When gallium(III) antimonide ((110)-plane biaxial strain: +3%) is calculated with r2SCAN (remark: without LO-TO splitting), the ω_max(Γ) is 215 cm-1. Measurements on unstrained GaSb (zinc blende, F-43m) find a highest zone-centre phonon of 225.6 cm⁻¹ (Raman scattering). We ran PBEsol on trigonal ZrPd2O6 (P-31m, No. 162) (ε_[1-100] = +1%, uniaxial) (remark: without LO-TO splitting) and found that its ω_max(Γ) is 714 cm-1.